Formula, Space group, Case, Functional, Volume per atom [Å^3/atom], experiment
C5H5Br2N, Pca21, -, r²SCAN+rVV10, 12.9, "volume 13.58 Å³/atom (297 K, diffraction)"
Ga₃Al₃Sb₂PAs₃, Cm, [100] axis strained uniaxially by -3%, HSE06, 23.9, -